DFT results

DFT-PBEsol predicts that TaSiB2 (space group R-3m) has an average DOS within approximately ±0.2 eV of the Fermi level of 0.505 states/eV per atom, a mean Fermi speed of 5.585 10⁵ m/s, a direction-averaged ωp of 6.662 eV, a free-carrier plasma energy in the ab plane of 6.405 eV, a bare c-axis plasma frequency ωp,c of 7.150 eV and an orientationally averaged ρλ figure of merit of 7.261 10⁻¹⁶ Ω m².

In experiments on SrSb2O6 (P-31m), a = 5.272, c = 5.366 Å (294 K, diffraction). DFT-PBEsol predicts that PbSb2O6-type SrSb2O6 has a lattice parameter a of 5.304 Å, a unit-cell parameter c of 5.378 Å, a density ρ of 5.412 g/cm3 and an average nearest-neighbor distance of 2.066 Å.

DFT-PBE gives Cu4ICl3 (space group P-43m) a longitudinal acoustic velocity (polycrystalline average) of 3.635 km/s, a transverse wave speed cT in a polycrystalline solid of 1.591 km/s and an elastic Debye temperature θD of 190.8 K.

DFT (LDA) gives Cd1 Pb2 S3 (space group P-3m1) a lowest ω_opt(Γ) (< 0 if imaginary) of 52.27 1/cm.

Measurements on unstrained Al1 As1 (F-43m) find a band gap of 2.16 eV (approximate). GW (G0W0 from PBE) gives Al1 As1 (biaxial ε∥ = -1.6%, (110) plane) a calculated band gap of 1.83 eV.

As measured, unstrained SnS2 (P-3m1) has a highest zone-centre phonon of 339 cm⁻¹ (single crystal, room-temperature far-infrared reflectivity). PET-OMat-S+D3(BJ) (machine-learned potential) gives 2H-SnS2 (biaxial ε∥ = +0.5%, (0001) plane) (remark: without LO-TO splitting) a maximum zone-center phonon frequency (no LO-TO splitting) of 333 1/cm.

DFT-PBEsol predicts that C3 Hf1 Zr2 (space group P-3m1) has an average volume per atom of 12.6 Å^3/atom.

DFT-HSE06 predicts that In2GaPAs2 (space group I-4m2) has a calculated band gap of 0.96 eV.

DFT-PBEsol predicts that Ga1 Rh3 Y1 (space group Pm-3m) has an average volume per atom of 18.3 Å^3/atom.

As measured, unstrained ZnS (zincblende, F-43m) has an electron mass of 0.3 m_e (298 K). DFT-PBEsol gives zinc-blende ZnS (space group F-43m) (+2% uniaxial strain along [110]) an electron effective mass of 0.17 m₀.

Measurements on unstrained BAs (zinc blende, F-43m) find a highest zone-centre phonon of 697.7 cm⁻¹ (single crystal, Raman spectroscopy). DFT-PBEsol predicts that cubic BAs (biaxial ε∥ = -3%, (001) plane) (remark: without LO-TO splitting) has a maximum zone-center phonon frequency (no LO-TO splitting) of 723 1/cm.

DFT-r2SCAN predicts that Li5 Na3 O4 (space group P-43m) (remark: doubtful: it includes the strain energy of another functional's geometry) has a formation energy referenced to the Fm-3m phases of Li2O and Na2O of 129.2 meV/atom.

As measured, TiC (Fm-3m) has a resistivity of 52 μΩ cm. DFT-r2SCAN gives rock-salt TiC (space group Fm-3m) a resistivity ρ at 300 K of 11.8 μΩ cm.

DFT-PBEsol gives Ga2 Y1 (space group P6/mmm) a stiffness matrix element C13 of 46.21 GPa, a stiffness matrix element C33 of 97.76 GPa, a stiffness matrix element C44 of 63.09 GPa, a Poisson's ratio νH in the Hill approximation of 0.208, a longitudinal acoustic velocity (polycrystalline average) of 5.062 km/s and a transverse wave speed cT in a polycrystalline solid of 3.073 km/s.

Experiment gives SiC (F-43m) a hole mass of 0.45 m_e (3C). DFT-PBE predicts that 3C-SiC has a hole conductivity effective mass (directional harmonic mean) of 0.491 m₀.

In experiments on unstrained MgCO3 (R-3c), the volume is 9.31 Å³/atom (diffraction). PET-MAD-S 1.6+D3(BJ) (machine-learned potential) gives magnesite (MgCO3) (biaxial ε∥ = -0.5%, (0001) plane) an average volume per atom of 9.1 Å^3/atom.

PW91 predicts that Mo (biaxial ε∥ = -1.6%, (001) plane) has a resistivity–mean free path product in the basal plane of 5.834 10⁻¹⁶ Ω m², a ρλ along the c-axis of 5.787 10⁻¹⁶ Ω m², a total energy per atom referenced to zero strain of 14.66 meV/atom and an average of the two in-plane principal stresses (tension taken as positive) of -8.874 GPa.

In experiments on NaI (Fm-3m) at ambient pressure, the Young's modulus is 22 GPa and the C12 is 8.8 GPa (295 K). In experiments on NaI (NaCl structure, Fm-3m) at ambient pressure, the C11 is 30.25 GPa (single crystal, 298 K, adiabatic, ultrasonic). In experiments on NaI (rock salt, Fm-3m) at ambient pressure, the shear modulus is 8.6 GPa (single crystal, 295 K, Hill average of single-crystal constants, ultrasonic pulse). DFT-PBEsol predicts that NaI (space group Fm-3m) (at 1.5 GPa) has a hole conductivity effective mass (directional harmonic mean) of 0.673 m₀, a G_VRH of 11.46 GPa, an E_VRH of 29.76 GPa, a stiffness matrix element C11 of 53.37 GPa and a stiffness matrix element C12 of 10.14 GPa.

DFT-PBEsol gives N2 Ti1 W1 (space group P-6m2) (lattice parameters set to HfWN2 values) (remark: without LO-TO splitting) a maximum zone-center phonon frequency (no LO-TO splitting) of 542 1/cm.

DFT-PBEsol predicts that S1 Te1 Zn2 (space group R3m) (biaxial ε∥ = +2.25%, (0001) plane) has a transverse wave speed cT in a polycrystalline solid of 2.311 km/s and an elastic Debye temperature θD of 265.3 K.

r²SCAN+D3(BJ) gives La1 Pb3 (space group Pm-3m) (remark: doubtful) a mean Fermi speed of 5.516 10⁵ m/s.

optB88-vdW predicts that NaCl-type SrSe (biaxial ε∥ = -1.2%, (001) plane) has a total energy per atom referenced to zero strain of 3.487 meV/atom and an average of the two in-plane principal stresses (tension taken as positive) of -1.506 GPa.

Experiment gives unstrained Ti (P63/mmc) an electron–phonon coupling constant of 0.38 (empirical, from tunnelling, Tc and specific heat). DFT-PBEsol gives ω-Ti (uniaxially strained by +1% along [1-100], zero transverse strain) an electron-phonon coupling constant λ of 0.463 and an electronic mean free path at T = 300 K of 3.204 nm.

Experimentally, TiN (Fm-3m) has a volume of 9.49 Å³/atom (diffraction). DFT-r2SCAN predicts that rock-salt TiN (space group Fm-3m) has an average volume per atom of 9.5 Å^3/atom.